At the DFT (r2SCAN) level, Fe2MoAl (Fm-3m) shows a mass density of 7.52 g cm⁻³, a decomposition energy (negative if stable) of 99 meV atom⁻¹, a cohesive energy of 4.75 eV per atom and a D(E_F) of 0.54 per eV per atom.

At the r2SCAN+rVV10 level, Sn2Te2Se (R-3m) shows an elongation ratio of the Wulff shape of 1, a particle flatness (Wulff model) of 2.328, an area fraction of the dominant facet family in the Wulff shape of 45 %, a weighted surface energy γ̄ (Wulff shape) of 0.31 J/m^2, a formation energy E_f of 5 nm NPs of -0.213 eV per atom and an equilibrium morphology sphericity of 0.83.

According to r2SCAN, against HSE06's band edges, In on Zr's site in Zr3N4 (Pnma) has a donor level below the CBM of 1.78 eV, an acceptor level above the VBM of 0.20 eV and a deepest defect level measured from the nearest band edge of 0.20 eV.

According to DFT (r2SCAN), Ti5Al2CN2 (R3m) has a mass density of 4.40 g cm⁻³, a decomposition energy (negative if stable) of 3 meV atom⁻¹, a cohesive energy of 6.02 eV per atom and a D(E_F) of 0.46 per eV per atom.

According to DFT (r2SCAN), Hg2W2O7 (P2/c) has a bulk modulus K of 69 GPa.

At the r2SCAN+rVV10 level, Er2CdS4 (Fd-3m) shows a volume of 24.5 Å^3/atom. Experimentally, it has a volume of 24.42 Å³/atom (diffraction).

According to DFT (r2SCAN), Hf3InN (Cmcm) has an enthalpy of formation of -0.96 eV per atom.

According to DFT (r2SCAN), a neutral N vacancy in MgNbN2 (P63/mmc) has a vacancy-induced Δμ_tot of 1.54 μB.

At the DFT (r2SCAN) level, the (110) Bi3InO7 surface (C222_1) (remark: perhaps lowered by a distortion) shows an E_surf of 0.48 J/m^2.

At the r2SCAN+rVV10 level, Ti3PdZn2 (P4/mmm) shows an enthalpy of formation of -0.34 eV per atom.

According to DFT (r2SCAN), LaGd7Ga8O24 (Cm) has a modulus of elasticity in shear of 90 GPa and an E of 233 GPa.

At the DFT (r2SCAN) level, Pd23CuSb12Te12 (R3) shows a mass density of 8.97 g cm⁻³, a decomposition energy (negative if stable) of 11 meV atom⁻¹, a cohesive energy of 3.63 eV per atom and a D(E_F) of 0.44 per eV per atom.

According to DFT (r2SCAN), a neutral vacancy on the cadmium sublattice (V_Cd) in MgCdSe2 (Pna2_1) has a vacancy-induced Δμ_tot of 0.00 μB.

At the DFT-PBEsol level, Y2Sc3Rh2 (C2/m) shows a magnetic moment per atom of 0.00 μB per atom.

At the RPBE level, Pd3Se4 (Fd-3m) (compare: mixture) shows a RPBE equilibrium volume of 22.12 Å^3/atom and a formation energy computed using the RPBE functional of -0.223 eV per atom.

At the DFT (r2SCAN) level, the (210) Sc2MgGe2 surface (P4/mbm) shows an E_surf of 1.42 J/m^2.